DFT results

Formula, Symmetry, System, Functional, Remark, Result, experiment
ordered In₀.₅Ga₀.₅Sb, Cm, -, r²SCAN, -, heat of formation -0.2 eV/atom, -
hexagonal Laves phase Os₂Y, -, "Sc substituting for Y (Sc_Y), x_Sc = 25%", r²SCAN, -, density of states within about 0.4 eV of the Fermi energy 0.864 states/eV per atom, -
BiSb₃Y₄, Pm3̄m, -, GGA-PBE, -, heat of formation -1.1 eV/atom, -
rutile osmium dioxide, -, "(0 0 1) facet, t_film = 8.0 Å", DFT-LDA, -, density of states within about 0.2 eV of the Fermi energy 0.462 states/eV per atom, -
WS2, P63/mmc, "sheet, 2 layers", GGA-PBE, -, CBM depth below vacuum 3.9 eV, "WS2 (R3m): electron affinity 3.62 eV (film, 1 layer, inverse photoemission with UPS)"
Al4PAs3, Cm, "(010) surface, 6.0 Å film", GGA-PBE, -, γ_surf 0.8 J/m2, -
FeGe2, I4/mcm, "(101) surface, 5.6 Å film", GGA-PBEsol, not the ground state, total magnetic moment per atom 0.4 μB per atom, -
Bi₂MnSe₂Te₂, R3̄m, "isolated sheet, 2L", DFT-LDA, -, total magnetic moment per atom 0.7 μB per atom, -
Al6PAs2Sb3, Pm, "neutral As vacancy (site 1 of 2), 48-atom cell, from the pure elements", GGA-PBEsol, -, energy of formation 3.4 eV, -
ordered Hg₀.₄Zn₀.₆S₀.₈Se₀.₂, Cm, "neutral vacancy on the S sublattice (V_S) (site 2 of 4), relative to the pure elements, supercell of 30 atoms", PET-OMAD-S (machine-learned potential), -, energy of formation 1.4 eV, -
lithium tantalate, P4/mbm, -, MACE-MPA-0 (machine-learned potential), -, V/N 12 Å3/atom, "LiTaO3 (R3c): volume 10.57 Å³/atom (293 K, diffraction)"
MoO₈V₃, Immm, -, GGA-PBEsol, -, density of states within about 0.4 eV of the Fermi energy 0.560 states/eV per atom; spin polarization near the Fermi level 40.14 %; highest spin moment of any atom 1.186 μB, -
BiSbTe₃, C2/m, "isolated sheet, 1-layer", PBE+D3(BJ), -, energy of cleavage 0.5 J/m2, -
hexagonal close-packed platinum, -, "(101̄0) facet, t_film = 7.2 Å", GGA-PBE, -, computed energy band gap 0.0 eV, "bulk Pt (Fm-3m): band gap 0 eV (a metal, no gap)"
Mg3Zn3Te5Se, P31m, -, AM05, -, CBM effective mass 0.13 m₀, -
ordered Ga₀.₂Al₀.₈P₀.₈As₀.₂, Cm, "(0 1 0) facet, t_film = 7.9 Å", DFT-LDA, -, computed lowest direct band-gap energy E_dir 1.456 eV, -